{"compound": "β-KrF2", "space_group": "P42/mnm", "system": "at 4 GPa", "method": "DFT-LDA", "computed energy gap [eV]": 2.73}
{"compound": "Ga2CoIr2FeHf2", "space_group": "P-4m2", "method": "GGA-PBEsol", "a-axis length [Å]": 4.330, "cell parameter along the c axis [Å]": 6.154, "mass density [g/cc]": 14.33, "mean nearest-neighbour (NN) spacing [Å]": 2.655}
{"compound": "UPSe", "space_group": "P4/nmm", "method": "HSE", "magnetization M [μ_B/atom]": 0.87, "lab value": "UPSe (I4/mmm): saturation moment per atom = 0.3433 μB (5 K, spontaneous moment from easy-axis magnetisation)"}
{"compound": "Ir8Ru", "space_group": "I4/mmm", "system": "+3% uniaxial strain along [100]", "method": "MACE-MPA-0 (machine-learned potential)", "volume per atom [Å^3/atom]": 14.5}
{"compound": "rhombohedral graphite (C)", "space_group": "R-3m", "system": "at 2 GPa", "method": "r2SCAN+rVV10", "relative volume variation [%]": -4.050}
{"compound": "TlZn2Au8", "space_group": "C2/m", "method": "r²SCAN", "average DOS within approximately ±0.4 eV of the Fermi level [states/eV per atom]": 0.252}
{"compound": "SiH4", "space_group": "I-43m", "system": "at 1 GPa", "method": "r²SCAN", "electron band mass [m_e]": 0.82}
{"compound": "InAsS3Se", "space_group": "P1", "method": "r²SCAN", "electron band mass [m_e]": 0.84}
{"compound": "Bi-IV", "space_group": "Cmce", "system": "+1.5% uniaxial strain along [001]", "method": "r²SCAN", "computed energy gap [eV]": 0.00, "lab value": "Bi (phase not stated): band gap = 0.8 eV (monolayer, planar honeycomb bonded to SiC(0001), topologically nontrivial gap)"}
{"compound": "LiSb3O4Br2", "space_group": "Amm2", "system": "+2% biaxial strain in the (100) plane, other dimensions held", "method": "r2SCAN+D4+SOC", "reciprocal of the direction-averaged inverse hole effective mass [m_e]": 0.970, "total energy per atom referenced to zero strain [meV/atom]": 5.850, "avg. in-plane stress (+ = tension) [GPa]": 2.548}
{"compound": "GaAg4Y", "space_group": "Cmmm", "method": "PET-OMat-S (machine-learned potential)", "bulk modulus [GPa]": 76}
{"compound": "CdI2-type ZrTe2", "system": "+1% uniaxial strain along [11-20]", "method": "r2SCAN+D3(BJ)", "a-axis length [Å]": 3.987, "cell parameter along the c axis [Å]": 6.688, "mass density [g/cc]": 6.211, "mean nearest-neighbour (NN) spacing [Å]": 2.900, "minimum first-shell coordination distance d_min of Te [Å]": 2.900, "distance from tellurium to the furthest atom in its first coordination sphere [Å]": 2.908, "lab value": "unstrained ZrTe2 (P-3m1): density = 6.38 g/cm³; unstrained ZrTe2 (octahedral coordination, P-3m1): a = 3.95, c = 6.63 Å"}
{"compound": "WSSe", "space_group": "Pm", "method": "r2SCAN+D3(BJ)", "computed direct band gap [eV]": 1.363, "lab value": "WSSe (alloy, P63/mmc): optical gap = 1.77 eV (1 layer, micro-photoluminescence peak)"}
{"compound": "Rh2FeS4", "space_group": "P-1", "system": "+2% uniaxial strain along [001]", "method": "HSE", "magnetization M [μ_B/atom]": 0.00}
{"compound": "HP1-SiS2", "system": "-3.6% uniaxial strain along [001]", "method": "vdW-DF-C09", "remark": "doubtful", "reciprocal of the direction-averaged inverse hole effective mass [m_e]": 1.132}
{"compound": "TeO2", "space_group": "Fdd2", "method": "HSE", "computed energy gap [eV]": 4.69, "lab value": "TeO2 (α, P41212): optical gap = 3.75 eV"}
{"compound": "C12H16CdN2S8", "space_group": "C2/m", "method": "r2SCAN+rVV10", "volume per atom [Å^3/atom]": 13.5}
{"compound": "LiH3NBr", "space_group": "P21", "method": "r²SCAN", "remark": "doubtful", "reciprocal of the direction-averaged inverse hole effective mass [m_e]": 2.729}
{"compound": "YOF", "space_group": "P63/mmc", "method": "HSE", "volume per atom [Å^3/atom]": 13.7, "lab value": "YOF (R-3m): volume = 13.10 Å³/atom (diffraction)"}
{"compound": "In2Ti3", "space_group": "R-3m", "method": "GGA-PBEsol", "magnetization M [μ_B/atom]": 0.25}
{"compound": "MgPbSSe", "space_group": "R3m", "system": "at 2 GPa", "method": "HSE", "computed direct band gap [eV]": 1.424}
{"compound": "AlGeTaO6", "space_group": "P42nm", "method": "GGA-PBEsol", "volume per atom [Å^3/atom]": 10.0}
{"compound": "NbGeC2", "space_group": "P3m1", "system": "+1% biaxial strain in the (0001) plane", "method": "rev-vdW-DF2", "average DOS within approximately ±0.4 eV of the Fermi level [states/eV per atom]": 0.328}
{"compound": "perovskite-type Mn4C", "system": "+3.6% uniaxial strain along [001]", "method": "SevenNet-l3i5 (machine-learned potential)", "volume per atom [Å^3/atom]": 11.3}
{"compound": "Mo3TiSe2Te6", "space_group": "P3m1", "system": "-1.5% biaxial strain in the (0001) plane", "method": "rev-vdW-DF2", "average DOS within approximately ±0.4 eV of the Fermi level [states/eV per atom]": 0.385, "total energy per atom referenced to zero strain [meV/atom]": 5.176, "avg. in-plane stress (+ = tension) [GPa]": -2.196}
{"compound": "Co7Mo3W2Ti", "space_group": "R3m", "method": "PET-OMat-S (machine-learned potential)", "volume per atom [Å^3/atom]": 12.7}
{"compound": "BiKSSe", "space_group": "R3m", "system": "R3m order with 50% unlike pairs", "method": "GGA-PBEsol", "electron band mass [m_e]": 0.20}
{"compound": "AuAgRb2Cs2P2", "space_group": "C2", "system": "+2.4% shear strain between [010] and [100]", "method": "PET-OMat-S+D3(BJ) (machine-learned potential)", "total energy per atom referenced to zero strain [meV/atom]": 0.210, "shearing stress [GPa]": 0.107}
{"compound": "GaBP2", "space_group": "P-4m2", "method": "MACE-MPA-0 (machine-learned potential)", "bulk modulus [GPa]": 96}
{"compound": "MgInF5", "space_group": "Immm", "method": "r²SCAN", "formation enthalpy [eV/atom]": -3.18}
{"compound": "Sn3In3Au4", "space_group": "P2/c", "method": "GGA-PBEsol", "formation enthalpy [eV/atom]": -0.15}
{"compound": "In8AuAg3", "space_group": "I4122", "method": "PET-MAD-S 1.6 (machine-learned potential)", "G_H [GPa]": 13.12, "modulus of elasticity (Hill average) [GPa]": 36.49, "Γ-point frequency of the computational cell's topmost phonon branch [cm⁻¹]": 163.7, "relative energy E_rel (reference: P422 ordering) [meV/atom]": -1.156, "ν (Hill average)": 0.391, "longitudinal acoustic velocity (polycrystalline average) [km s⁻¹]": 2.876}